| formula | symmetry | system | theory | remark | result | expt. |
|---|---|---|---|---|---|---|
| monoclinic ZrPtSSe3 | Pm | - | MS-PBEl | - | theoretical band-gap energy 0.45 eV | - |
| hexagonal CuZn2Al6 | P-62m | - | r²SCAN | - | average volume per atom 15.1 Å3/atom | - |
| hexagonal TiWS2Te2 | P-6m2 | +1% strain applied along the [11-20] axis | HSEsol | - | maximum local spin moment 0.087 μ_B | - |
| tetragonal Mg2Hf2Zr | I4/mmm | - | GGA-PBEsol | - | density of states N(E) averaged over approximately EF ± 0.2 eV 0.679 states/eV per atom; Hill shear modulus 42.11 GPa; Young's modulus (Voigt–Reuss–Hill average) 105.5 GPa; C11 149.8 GPa; C12 20.77 GPa; C13 56.20 GPa | - |
| orthorhombic Na3TaSe2Po2 | Fmm2 | - | PET-MAD-S 1.6 (machine-learned potential) | - | Hill shear modulus 8.42 GPa; Young's modulus (Voigt–Reuss–Hill average) 22.06 GPa; Poisson's ratio νH in the Hill approximation 0.310; longitudinal acoustic velocity (polycrystalline average) 2.325 km/s; transverse elastic wave velocity in the polycrystal 1.221 km/s; Debye temperature ΘD from the average sound velocity 130.3 K | - |
| Sn6Si3Ge | R3m | - | MACE-MPA-0 (machine-learned potential) | - | lowest optical-branch frequency at the BZ center (negative for an imaginary mode) 25.81 cm^-1 | - |
| trigonal SrCa2F6 | P-31m | (0001) plane strained biaxially by +0.8% | HSE | - | strain along the (0001) plane normal -1.414 % | - |
| TiIrGe | P-6m2 | +1.5% uniaxial strain along [0001] | r²SCAN | - | lowest optical-branch frequency at the BZ center (negative for an imaginary mode) 109.5 cm^-1 | - |
| orthorhombic sulfur | Cmcm | - | r²SCAN+D3(BJ) | - | a-axis lattice constant 9.499 Å; lattice constant b 5.182 Å; length of lattice vector c 3.857 Å; crystallographic density Dx 2.243 g/cm³; average nearest-neighbor distance 1.874 Å | S (octahedral (orthorhombic), Fddd): density = 2.07 g/cm³ (273 K) |
| rhombohedral Mg2Ga3AlO8 | R3m | - | GGA-PBEsol | - | average volume per atom 10.1 Å3/atom | - |
| trigonal SrCa2As2 | P-3m1 | (0001) plane strained biaxially by -2.4% | HSE | - | theoretical minimum direct band gap 2.562 eV | - |
| orthorhombic TaPt | Cmcm | - | DFT-LDA | without LO-TO splitting | top zone-centre optical mode 202 cm^-1 | - |
| Y2Pt2In | Immm | - | GGA-PBEsol | - | density of states N(E) averaged over approximately EF ± 0.2 eV 0.582 states/eV per atom; Hill shear modulus 38.67 GPa; Young's modulus (Voigt–Reuss–Hill average) 104.4 GPa; ħω_p (directional average) 4.073 eV; ρ0λ averaged over transport directions 15.69 10⁻¹⁶ Ω m²; Poisson's ratio νH in the Hill approximation 0.350 | - |
| cubic ordered CaTe0.25Se0.75 | Pm-3m | - | AM05 | - | average volume per atom 27.0 Å3/atom | - |
| orthorhombic Rb3CuI2 | Immm | (001) plane strained biaxially by +0.5% | SG4 | - | strain energy 0.093 meV atom⁻¹; average in-plane stress (tensile positive) 0.076 GPa | - |
| Ruddlesden–Popper antiperovskite Li7O2Br3 | - | - | r²SCAN+D4 | without LO-TO splitting | top zone-centre optical mode 600 cm^-1 | - |
| monoclinic alumina | C2/m | fixed Ga2O3 cell | HSE | - | theoretical minimum direct band gap 5.729 eV | unstrained Al2O3 (α (sapphire), R-3c): band gap = 8.8 eV |
| CdI2-type titanium ditelluride | - | - | r²SCAN+D3(BJ) | - | average volume per atom 27.0 Å3/atom | volume = 26.76 Å³/atom (diffraction) |
| tetragonal Cs2AgTlCl2F4 | I4/mmm | - | SevenNet-l3i5+D3(BJ) (machine-learned potential) | - | average volume per atom 23.8 Å3/atom | - |
| cubic Au3NbTe4 | P-43m | (110) plane strained biaxially by -3% | r²SCAN | without LO-TO splitting | top zone-centre optical mode 230 cm^-1 | - |
| W3Te5O | Cm | - | r²SCAN | doubtful: it includes the strain energy of another functional's geometry | formation energy -0.30 eV atom⁻¹ | - |
| rhombohedral gold | R-3m | - | optPBE-vdW | doubtful | ⟨vF⟩ 12.54 10⁵ m/s | - |
| 2H-tantalum disulfide | P63/mmc | -1.5% strain applied along the [11-20] axis | BEEF-vdW | without LO-TO splitting | top zone-centre optical mode 387 cm^-1 | unstrained TaS2 (2H, P63/mmc): highest zone-centre phonon = 400 cm⁻¹ (Raman spectroscopy) |
| tetragonal zinc oxide | P42/mmc | - | GGA-PBEsol | without LO-TO splitting | top zone-centre optical mode 615 cm^-1 | ZnO (P63mc): highest zone-centre phonon = 552 cm⁻¹ (the silent B1 mode, at 10 K, by inelastic neutron scattering, on a single crystal) |